| Compound | Space group | Functional | Remark | Atomic volume [Å³ per atom] | lab value |
|---|---|---|---|---|---|
| monoclinic AgNiCoSb4 | C2/m | MACE-MPA-0 (machine-learned potential) | - | 21.1 | - |
| GaB3N3P | P3m1 | PET-OMAD-S (machine-learned potential) | - | 8.6 | - |
| monoclinic Pd7Fe5 | C2/m | MEAM (force field) | - | 13.8 | - |
| tetragonal SnCdTe2 | P4/mmm | LAK | - | 32.2 | - |
| monoclinic InTl2N3O6 | C2 | DFT-r2SCAN | - | 16.1 | - |
| tetragonal SnGe5Si2 | I-4 | OFR2 | - | 23.0 | - |
| tetragonal SrRbSb | P4/nmm | r²SCAN+D4 | - | 45.6 | - |
| orthorhombic Mo2TiZrGe2 | Pmn2_1 | DFT-r2SCAN | - | 16.7 | - |
| rhombohedral HgCdS2 | R-3m | r²SCAN+D3(BJ) | - | 26.0 | - |
| monoclinic La4B2O4N | Cm | DFT-PBEsol | - | 14.1 | - |
| tetragonal Pd8Fe | I4/mmm | SevenNet-l3i5 (machine-learned potential) | - | 14.9 | - |
| triclinic Sn4Au2Co | P-1 | DFT-r2SCAN | - | 21.6 | - |
| monoclinic Sn5Ti3O16 | C2 | SevenNet-0 (machine-learned potential) | - | 11.7 | - |
| tetragonal In2ZnLa3 | P4/mmm | DFT-r2SCAN | - | 29.5 | - |
| monoclinic Zn2MgK3As3O12 | C2 | DFT-r2SCAN | - | 17.3 | - |
| monoclinic BiFeSbF8 | Cm | DFT-HSE06 | - | 15.1 | - |
| trigonal LaLi3As2 | P-3m1 | DFT-HSE06 | - | 19.1 | - |
| tetragonal YPS | P4/nmm | DFT-HSE06 | - | 19.1 | - |
| tetragonal BiIn | P4/nmm | SevenNet-l3i5 (machine-learned potential) | - | 31.4 | volume = 29.88 Å³/atom (diffraction) |
| tetragonal Cu3Ni4 | I4/mmm | MACE-MPA-0 (machine-learned potential) | - | 11.4 | - |
| monoclinic Mo6TaNb2 | C2/m | DFT-r2SCAN | - | 16.3 | - |
| triclinic Hg2Cd3ZnS4Se2 | P1 | DFT-PBEsol | - | 25.0 | - |
| hexagonal IrTiSi | P-6m2 | DFT (LDA) | - | 13.8 | - |
| orthorhombic Bi2SeO6 | Ccce | DFT-r2SCAN | - | 13.9 | - |
| tetragonal Cu2PdCo5O2 | I4/mmm | SevenNet-0 (machine-learned potential) | doubtful: it relaxed to a cell whose proportions differ from the given one's by over 8% | 9.9 | - |
| monoclinic NbZrO4F | C2/m | DFT-PBEsol | - | 18.0 | - |
| trigonal PbSrK2Ge2O7 | P3 | MACE-MPA-0 (machine-learned potential) | - | 19.1 | - |
| orthorhombic Ga3ZnY4 | Imm2 | DFT-r2SCAN | - | 23.9 | - |
| Ba4Ga6Al8SiGe | I-42m | r²SCAN+D3(BJ) | - | 22.2 | - |
| orthorhombic GaLiK2P2 | Ibam | DFT-r2SCAN | - | 23.1 | - |
| rhombohedral GdCsSe2 | R-3m | DFT-r2SCAN | - | 33.3 | - |
| monoclinic WCuO4 | P2_1/c | DFT-PBEsol | not the ground state | 10.9 | WCuO4 (P-1): volume = 11.10 Å³/atom (diffraction) |